crystal; symmetry; case; method; remark; highest phonon wavenumber at q = 0 (without LO–TO splitting) [cm-1]; experimental value
Al4BAs3Sb2; R3m; -; PBEsol; without LO-TO splitting; 601; -
zincblende BeTe; -; uniaxially strained by -2.25% along [110], zero transverse strain; PBEsol; without LO-TO splitting; 492; BeTe (F-43m): highest zone-centre phonon = 461 cm⁻¹ (film, Raman scattering)
CaS3; Aea2; -2.25% (001) biaxial strain; GAM; without LO-TO splitting; 542; -
Hg2Mg2SSe3; P3m1; -; PBEsol; without LO-TO splitting; 344; -
TiCu2; P4/nmm; -; PBEsol; without LO-TO splitting; 318; -
ZnCd3S3Te; P3m1; -; PET-OMAD-S (machine-learned potential); without LO-TO splitting; 316; -
TiNa2TeO6; R3; (0001) biaxial strain, ε_∥ = -2.4%, ε_⊥ = 0; MACE-MPA-0 (machine-learned potential); without LO-TO splitting; 691; -
NiAl3; C2/m; -1% uniaxial strain along [100]; HSE06; "doubtful: it relaxed to a cell whose proportions differ from the given one's by over 8%; without LO-TO splitting"; 430; -
AlNi3; Fm-3m; -; r2SCAN; without LO-TO splitting; 336; -
SnTi2; P6_3/mmc; under 8 GPa; PBEsol; without LO-TO splitting; 314; -
Hf3S3SeTe2; P31m; -; optB88-vdW; without LO-TO splitting; 283; -
ScNbV4; F-43m; -; r2SCAN; without LO-TO splitting; 246; -